DFT results

| compound | symmetry | system | functional | remark | average volume per atom [Å³ per atom] | measured |
|---|---|---|---|---|---|---|
| BaN6 | Fddd, orthorhombic | - | PBEsol+D3 | - | 16.5 | - |
| KAuO2 | C2/m, monoclinic | - | PBEsol+D3(BJ) | - | 15.6 | KAuO2 (Pmmm): volume 15.75 Å³/atom (diffraction) |
| SrRuTeO6 | P312, trigonal | at 5 GPa | vdW-DF2 | - | 14.4 | - |
| Li3CeBi2 | P-3m1, trigonal | - | HISS | - | 24.1 | volume 23.63 Å³/atom (200 K, diffraction) |
| In6GaAlP8 | R3m, rhombohedral | - | PET-OMAD-S (machine-learned potential) | - | 24.1 | - |
| KNa5H4F2 | Cm | - | r2SCAN | - | 14.4 | - |
| CsNbO3 | P4mm, tetragonal | - | vdW-DF-cx | - | 17.6 | CsNbO3 (P21/c): volume 18.67 Å³/atom (diffraction) |
| MnO | Cmc2_1, orthorhombic | - | HSE06 | - | 13.2 | MnO (Fm-3m): volume 10.99 Å³/atom (diffraction) |
| SeF4 | P21 | - | r²SCAN+D3(BJ) | doubtful: it relaxed to a cell whose proportions differ from the given one's by over 8% | 16.2 | - |
| Rb2Sn2PSb | P3m1 | - | LDA | - | 32.8 | - |
| anhydrite (CaSO4) | Cmcm, orthorhombic | -1.6% strain applied along the [100] axis | r2SCAN | - | 12.6 | unstrained CaSO4 (Cmcm): volume 12.72 Å³/atom (diffraction) |
| SnBiSe3 | R-3, rhombohedral | - | rVV10 | - | 30.3 | - |
| ZnO | - | - | PET-OMAD-S+D3(BJ) (machine-learned potential) | - | 11.6 | volume 11.90 Å³/atom (293 K, diffraction) |
| Nb2VB4 | Immm, orthorhombic | - | PBEsol | - | 9.7 | - |
| Cd3ZnSe4 | P-4m2 | - | PBEsol | - | 26.7 | - |
| AgScGeS4 | I-4, tetragonal | - | AM05 | - | 24.7 | - |